formula & space group & system & functional & remark & result & experiment \\
\hline
NiCu$_{2}$Al & P2/m & +3.6% (010) biaxial strain & LDA & - & volume 11.7 Å³ per atom & - \\
TlCdI3 & Cmcm & - & HSE06@PBE & - & calculated minimum direct band gap 2.944 eV & - \\
MgCdZn$_{2}$O$_{4}$ & P4mm & - & LDA & - & volume 10.3 Å³ per atom & - \\
InAlAsSb & R3m & -2.4% (0001) biaxial strain & PBE & - & volume 28.8 Å³ per atom & - \\
ZnSn3O4 & P4mm & - & optB88-vdW & - & electron effective mass 0.53 m_e & - \\
HfZrO4 & R-3m & - & PBEsol & - & a-axis lattice constant 3.572 Å; unit-cell parameter c 17.50 Å; crystallographic density D$_{x}$ 8.598 g/cm³; mean distance to the closest neighbouring atom 2.182 Å; minimum distance from O to its nearest neighbors 2.179 Å; longest O–X distance (X = first-shell neighbor) 2.197 Å & - \\
Ga4P2AsSb & Cm & - & PBEsol & - & transverse sound velocity v$_{t}$ of the polycrystalline aggregate 2.971 km s⁻¹; Debye temperature (elastic) 346.9 K & - \\
Mn$_{6}$AuInC$_{2}$ & P4/mmm & - & AM05 & - & net magnetic moment μ 1.43 μB/atom & - \\
Zn$_{4}$GeSiO$_{8}$ & P3m1 & - & PBEsol & - & C13 94.40 GPa; C33 321.1 GPa; C44 45.58 GPa; Poisson's ratio (Voigt–Reuss–Hill average) 0.397; v$_{L}$ (polycrystal) 5.712 km s⁻¹; transverse sound velocity v$_{t}$ of the polycrystalline aggregate 2.363 km s⁻¹ & - \\
tetragonal WO3 & P4/ncc & - & PBEsol & - & volume 13.6 Å³ per atom & volume = 13.74 Å³/atom (diffraction) \\
MgTiO$_{3}$ & P4mm & - & r²SCAN & - & crystallographic density D$_{x}$ 3.219 g/cm³; mean distance to the closest neighbouring atom 1.874 Å; a-axis lattice constant 3.692 Å; unit-cell parameter c 4.549 Å; mean Mg-site bond distance (CN = 12) 2.663 Å & MgTiO3 (R-3): density = 3.85 g/cm³ \\
InAl$_{2}$Sb$_{2}$As & P3m1 & - & PBEsol+D3(BJ) & doubtful: it includes the strain energy of another functional's geometry & E$_{form}$ -0.08 eV per atom & - \\
Ba$_{2}$In$_{2}$MnO$_{6}$ & I4/mmm & - & PET-OMat-S (machine-learned potential) & without LO-TO splitting & top zone-centre optical mode 609 cm^-1 & - \\
GaBN$_{2}$ & P$\bar{6}$2m & - & LDA & - & orientationally averaged effective hole mass (harmonic average) 1.101 m_e & - \\
Ga$_{4}$Te$_{2}$SeS & P3m1 & - & SevenNet-l3i5+D3(BJ) (machine-learned potential) & - & volume 27.0 Å³ per atom & - \\
PtNiSi2 & Pmn21 & +1.5% uniaxial strain along [010] & PBEsol & - & mean density of states in a window of roughly ±0.2 eV centred on E$_{F}$ 0.276 states/eV per atom; strain energy 1.925 meV per atom; uniaxial normal stress (compression negative) 2.856 GPa & - \\
PdAu & R$\bar{3}$m & +2.4% biaxial (0001) strain at constant perpendicular cell length & PBE & without LO-TO splitting & top zone-centre optical mode 170 cm^-1 & - \\
Zn$_{5}$S$_{3}$Te$_{2}$ & R3m & - & PBE & doubtful: the gap is so narrow that the bands may be inverted & orientationally averaged effective hole mass (harmonic average) 0.208 m_e & - \\
NaInO$_{2}$ & R$\bar{3}$m & +2.4% (0001) biaxial strain & PBE & - & relative change in the (0001) interplanar spacing -1.346 % & - \\
SnGeO$_{4}$ & Pmn2$_{1}$ & -1% (010) biaxial strain & vdW-DF-cx & - & volume 11.1 Å³ per atom & - \\
YAl$_{3}$N$_{4}$ & Cm & lattice fixed to that of InAl$_{3}$N$_{4}$ & PBE & - & calculated minimum direct band gap 3.491 eV & - \\
ZrTiC$_{2}$ & R$\bar{3}$m & - & MS2 & - & mean density of states in a window of roughly ±0.2 eV centred on E$_{F}$ 0.138 states/eV per atom & - \\
alpha-Sn & - & - & rVV10 & - & B$_{0}$ 35 GPa & bulk modulus = 43 GPa (diamond cubic (alpha)) \\
wurtzite GaN & P63mc & -1.5% uniaxial strain along [0001] & PBEsol & - & a-axis lattice constant 3.192 Å; unit-cell parameter c 5.108 Å; crystallographic density D$_{x}$ 6.168 g/cm³; mean distance to the closest neighbouring atom 1.940 Å; minimum distance from Ga to its nearest neighbors 1.940 Å; longest Ga–X distance (X = first-shell neighbor) 1.943 Å & unstrained GaN (P63mc): density = 6.1 g/cm³ (298 K); unstrained GaN (α, P63mc): a = 3.189, c = 5.184 Å \\
Ni$_{2}$GeSi & P2$_{1}$/m & - & PBE & - & a-axis lattice constant 5.293 Å; unit-cell edge length b 3.407 Å; unit-cell parameter c 5.765 Å; crystallographic density D$_{x}$ 6.967 g/cm³; mean distance to the closest neighbouring atom 2.317 Å; conventional-cell β 90.02 degrees & - \\
TiSiC$_{2}$ & P6$_{3}$mc & +3% biaxial (0001) strain at constant perpendicular cell length & PBE & - & electron effective mass 0.44 m_e & - \\
ZnAl$_{2}$CGe & P3m1 & - & PBE & - & volume 16.9 Å³ per atom & - \\
Ge$_{3}$TiO$_{8}$ & C2/m & - & PBE & - & calculated E$_{g}$ 1.63 eV & - \\
LiAs & P2$_{1}$2$_{1}$2$_{1}$ & P = 3 GPa & PET-OMAD-S (machine-learned potential) & - & volume 16.2 Å³ per atom & LiAs (P21/c) at ambient pressure: volume = 18.01 Å³/atom (diffraction) \\
AlB2-type VB$_{2}$ & P6/mmm & - & vdW-DF-cx & - & E$_{form}$ -0.78 eV per atom & formation enthalpy = -203.76 kJ/mol (298 K) \\
Ba$_{2}$ZrTiO$_{6}$ & Fm$\bar{3}$m & +1% (001) biaxial strain & PBEsol & without LO-TO splitting & top zone-centre optical mode 764 cm^-1 & - \\
Bi$_{2}$Sb$_{2}$S$_{3}$Te$_{3}$ & C2/m & - & HSE06 & - & calculated minimum direct band gap 0.495 eV & - \\